First-principles data

ordered Ba0.5Sr0.25Ca0.25 (space group P4mm) by AM05 => energy of formation 0.00 eV per atom
TiNbF6 (space group Fm-3m) by r2SCAN meta-GGA (remark: doubtful) => net moment 0.38 μB per atom
SrCaAgBi (space group F-43m) by DFT (PBEsol) => energy of formation -0.62 eV per atom
AuGePSe (space group R3m) by HSE12s => density of states within about 0.2 eV of the Fermi level 0.066 states/eV per atom
cristobalite-type BPO4 (space group I-4), at 8 GPa by DFT (PBEsol) => shear modulus (Hill average) 66.17 GPa, Young's modulus (Hill average) 158.0 GPa, elastic constant C11 170.0 GPa, elastic constant C12 -14.03 GPa, elastic constant C13 82.14 GPa
ordered CdS0.75Te0.25 (space group Cm), under uniaxial strain of -1.5% in the [100] direction by PBEsol+D3(BJ) => volume 26.0 Å³ per atom
YCoSi (space group P4/nmm) by DFT (PBEsol) => density of states within about 0.2 eV of the Fermi level 0.953 states/eV per atom, spin polarisation near the Fermi level 8.44 %, shear modulus (Hill average) 54.29 GPa, Young's modulus (Hill average) 138.2 GPa, elastic constant C11 190.2 GPa, elastic constant C12 52.22 GPa
Ba3Be3As2PH3 (space group R3) by r2SCAN meta-GGA => static permittivity 14.1
Ru2CuPtO8 (space group Immm), -0.5% equibiaxial strain in (100) by r2SCAN meta-GGA => lowest optical phonon at the zone centre (negative if imaginary) 55.21 cm⁻¹
Al2O3 (space group Pbcn) by BLYP => computed band gap 6.04 eV [lab value: Al2O3 (α, R-3c): band gap = 8.7 eV (single crystal)]
CdHg5Se2Te4 (space group C2) by Stillinger-Weber (force field) => transverse speed of sound in a polycrystal 1.465 km/s, elastic Debye temperature 154.5 K
ordered LiCl0.75Br0.25 (space group Pm-3m), +2.4% equibiaxial strain in (001) by DFT (PBEsol) => computed smallest direct gap 5.719 eV
ordered In0.5Ga0.5Bi (space group P-4m2) by r2SCAN+rVV10 => density of states within about 0.2 eV of the Fermi level 0.068 states/eV per atom
Ag2Ga2SeTe3 (space group C2) by HSEsol => transverse speed of sound in a polycrystal 1.815 km/s, elastic Debye temperature 199.1 K
ZrTaNb2Ge2 (space group P4mm) by HSE06 hybrid DFT => volume 17.6 Å³ per atom
chalcopyrite silver gallium selenide (space group I-42d) by HISS => computed band gap 1.93 eV [lab value: band gap = 1.8 eV (chalcopyrite, 298 K, direct)]
Rh3ZnGa2 (space group P4/mmm) by r2SCAN meta-GGA => density of states within about 0.4 eV of the Fermi level 0.223 states/eV per atom
NiRhCo8 (space group P4/m) by DFT-LDA => net moment 1.40 μB per atom
Nb5VMo2 (space group C2) by SOGGA => volume 16.3 Å³ per atom
W2Ru2CuAl3 (space group P4mm) by r2SCAN meta-GGA => computed band gap 0.00 eV
palmierite-type strontium orthovanadate, (0001)-plane biaxial strain: -3.6%, cell clamped out of plane by HLE17 => computed smallest direct gap 3.849 eV [lab value: unstrained Sr3V2O8 (rhombohedral, R-3m): optical gap = 3.85 eV (fundamental absorption boundary, optical absorption)]
AgMn2InTe4 (space group I-42m) by SevenNet-l3i5 (machine-learned potential) => volume 33.5 Å³ per atom
Nb2CSb MAX phase (space group P63/mmc) by r2SCAN meta-GGA => density 8.309 g/cm³, mean distance to the nearest neighbour 2.400 Å, lattice constant a 3.385 Å, lattice constant c 12.87 Å, mean distance from the Nb site to its 3 nearest neighbours 2.236 Å [lab value: a = 3.329, c = 13.21 Å (powder, X-ray diffraction)]
Pd3In (space group Pmmn) by r2SCAN-L => volume 16.4 Å³ per atom
Ti3C2Si (space group P63/mmc) by SCAN+rVV10 => density of states within about 0.4 eV of the Fermi level 0.294 states/eV per atom
V2CAl (space group R-3m) by r2SCAN meta-GGA => density of states within about 0.2 eV of the Fermi level 0.870 states/eV per atom, mean Fermi velocity 2.468 10⁵ m/s, Drude plasma energy (mean over directions) 3.953 eV, Drude plasma energy (in the basal plane) 4.016 eV, Drude plasma energy (along c) 3.822 eV, resistivity times mean free path, ρλ (mean over directions) 9.460 10⁻¹⁶ Ω m²
SrW2O6 (space group C2/m), -1% equibiaxial strain in (001) by HSE06 hybrid DFT => longest distance from O to its first shell of neighbours 2.093 Å, strain normal to the (001) plane 0.862 %
Pt3Cd (space group Pm-3m), -1.6% biaxial strain in the (001) plane by PET-MAD-S 1.6 (machine-learned potential) => lowest optical phonon at the zone centre (negative if imaginary) 109.6 cm⁻¹
AgTi4 (space group I4/mmm), [100]–[001] shear strain: +4.5% by r2SCAN meta-GGA => density of states within about 0.2 eV of the Fermi level 1.200 states/eV per atom, energy relative to the unstrained cell 7.553 meV/atom, shear stress 3.226 GPa
MoRuAl (space group I4mm) by r2SCAN meta-GGA => volume 14.2 Å³ per atom
MgCu2Sn2 (space group C2/m) by AM05 (remark: without LO-TO splitting) => top optical phonon 234 cm⁻¹
AlB2-type chromium diboride, [1-100]–[11-20] shear strain: +0.75% by DFT (PBEsol) (remark: without LO-TO splitting) => top optical phonon 953 cm⁻¹